Calculated properties

compound & symmetry & case & experiment & method & result \\
\hline
Fe$_2$O$_3$ & Cmc2$_1$, no. 36 & - & Fe2O3 (R-3c): formation enthalpy = -824.2 kJ/mol & r2SCAN+U & formation enthalpy -1.56 eV/atom \\
ZnMnS$_2$ & P3m1, no. 156 & - & - & r²SCAN & formation enthalpy -1.03 eV/atom \\
NaCrO$_2$(SO$_4$) & P2$_1$/m, no. 11 & - & - & r2SCAN+U & net magnetic moment μ 0.00 μ_B/atom \\
trirutile-type NiTa$_2$O$_6$ & - & - & - & r²SCAN & formation enthalpy -2.69 eV/atom \\
cadmium thiogallate (CdGa$_2$S$_4$) & - & - & - & PBE & net magnetic moment μ 0.00 μ_B/atom \\
NaV$_3$O$_6$(SO$_4$)$_2$ & R32, no. 155 & - & - & r²SCAN & formation enthalpy -2.00 eV/atom \\
WRu$_2$B & Cmcm, no. 63 & - & - & r²SCAN & formation enthalpy -0.20 eV/atom \\
PbZrF$_8$ & Pc, no. 7 & - & - & r2SCAN+rVV10 & density 6.21 g/cm3; cohesive energy per atom 4.70 eV/atom \\
FeSc$_2$CrN$_4$ & C2, no. 5 & element: Fe & - & r2SCAN+U+V (U and V by linear response) & r2SCAN+U+V band gap 2.12 eV \\
LiMnSb & P4/nmm, no. 129 & - & - & r2SCAN+rVV10 & density 4.58 g/cm3; formation energy with respect to competing phases 29 meV/atom; cohesive energy per atom 3.10 eV/atom \\
GdMg$_4$Pd$_4$Ag & P4/m, no. 83 & - & - & r²SCAN & density 7.47 g/cm3; formation energy with respect to competing phases 31 meV/atom; cohesive energy per atom 3.63 eV/atom; DOS at E$_F$ 0.36 per eV per atom \\
Cu3Mn5O12 & Im-3 & - & - & r2SCAN+U & volume 9.2 Å³/atom \\
Na2S & Pmm2 & - & - & r²SCAN & theoretical direct band gap 1.69 eV \\
RbAl(SeO$_4$)$_2$ & C2/m, no. 12 & - & - & DD-r2SCANH with spin-orbit coupling & bandgap difference (lowest direct − fundamental, DD-r2SCANH) 0.30 eV \\
BaZnO2 & P3121 & - & - & PBE & formation enthalpy -2.03 eV/atom \\
Rb2Pt3Se4 & Fmmm & - & - & r²SCAN & density 7.09 g/cm3; formation energy with respect to competing phases 5 meV/atom; cohesive energy per atom 3.98 eV/atom \\
CsMnVO4 & P1 & - & - & r2SCAN+U & net magnetic moment μ 0.00 μ_B/atom \\
LaCr$_{12}$B$_6$ & R-3m, no. 166 & - & - & PBEsol & density 6.73 g/cm3; DOS at E$_F$ 0.77 per eV per atom \\
Hg$_3$Ni$_2$Se$_2$F$_6$ & P-3m1, no. 164 & - & - & r²SCAN & formation enthalpy -1.54 eV/atom \\
CaGeF$_6$ & Pna2$_1$, no. 33 & - & - & r²SCAN & net magnetic moment μ 0.00 μ_B/atom \\
Y(OH)$_3$·H$_2$O & Pc, no. 7 & - & - & r2SCAN+rVV10 & volume 7.8 Å³/atom \\
RuO2F2 & Fdd2 & - & - & r²SCAN & volume 11.5 Å³/atom \\
UTc$_2$Sn & P6$_3$/mmc, no. 194 & - & - & PBE & volume 20.2 Å³/atom \\
GdPdZn & P-62m, no. 189 & - & - & PBE & density 8.94 g/cm3; formation energy with respect to competing phases -44 meV/atom; cohesive energy per atom 3.56 eV/atom; DOS at E$_F$ 0.81 per eV per atom \\
Co$_2$ZnIn$_5$ & Pnnm, no. 58 & - & - & r²SCAN & density 8.00 g/cm3; formation energy with respect to competing phases 15 meV/atom; cohesive energy per atom 2.89 eV/atom; DOS at E$_F$ 0.10 per eV per atom \\
vacancy-ordered double perovskite Cs2TeBr6 & Fm-3m & - & volume = 35.85 Å³/atom (diffraction) & r2SCAN+rVV10 & volume 35.6 Å³/atom \\
Ba$_2$AgFeO$_6$ & Fm-3m, no. 225 & - & - & r2SCAN+U & density 6.72 g/cm3; DOS at E$_F$ 0.323 per eV per atom \\
AgReO$_4$ & C2/m, no. 12 & - & - & DD-r2SCANH with spin-orbit coupling & theoretical band gap 5.25 eV \\
YRh3 & R-3m & - & - & PBE & compression modulus 166 GPa \\
Cs$_2$PrSbSe & C2/m, no. 12 & - & - & PBE & formation enthalpy -1.01 eV/atom \\
YMg2F7 & P-31m & - & - & HSE06 & theoretical band gap 8.33 eV \\
tetragonal perovskite TiSnO$_3$ & - & - & TiSnO3 (R-3): band gap = 1.82 eV (powder, diffuse reflectance) & r2SCAN+rVV10 & theoretical band gap 1.15 eV \\